| formula | symmetry | case | lab value | method | remark | theoretical band gap [eV] |
|---|---|---|---|---|---|---|
| orthorhombic ruthenium diboride (RuB2) | No. 59 | - | band gap = 0 eV (orthorhombic layered, puckered boron honeycomb, metallic, no gap) | PBEsol+DMFT | - | 0.0 |
| orthorhombic F3InMn | No. 40 | - | - | GGA-PBEsol | not the ground state; doubtful: it relaxed to a cell whose proportions differ from the given one's by over 8% | 1.5 |
| orthorhombic AlNO2Zn2 | No. 36 | - | - | HSE | - | 3.3 |
| monoclinic Hf3S10V2 | No. 12 | 2D sheet, 1 layer | - | r²SCAN+D3(BJ) | - | 0.0 |
| triclinic Al6Ni | No. 2 | - | - | vdW-DF3-opt2 | - | 0.0 |
| tetragonal tantalum diboride (TaB2) | No. 141 | (100) surface plane, 9.5 Å film | bulk TaB2 (P6/mmm): band gap = 0 eV (metallic, no gap) | HISS | - | 0.0 |
| Sr4Cu4Sc3AlN4 | I4mm | - | - | HSE | - | 0.0 |
| tetragonal In5LiS4Se4 | No. 111 | - | - | SCAN+rVV10 | - | 1.5 |
| (10-10)-oriented hexagonal Al3CuY2 surface | No. 194 | 14.3 Å film | - | BEEF-vdW | - | 0.0 |
| (110)-oriented tetragonal Ta3VW4 surface | No. 123 | 11.2 Å film | - | HSEsol | - | 0.0 |
| hexagonal aluminum monoselenide (AlSe) | No. 186 | - | - | HSE06@PBE | - | 1.8 |
| Y3Sc3C2 | C2 | - | - | HSE | - | 0.0 |
| W2Mo | I4/mmm | - | - | HSE03 | - | 0.0 |
| K2CuNbSe4 | Fddd | (010) surface, 13.4 Å film | - | HSE | - | 2.1 |
| monoclinic IO2PbSb | No. 11 | - | IO2PbSb (alloy, I4/mmm): band gap = 2.48 eV (UV/Vis diffuse reflectance) | PBEsol+D3(BJ) | - | 2.1 |
| (110)-oriented tetragonal N2ScY surface | No. 141 | 13.3 Å film | - | DFT-LDA | - | 0.5 |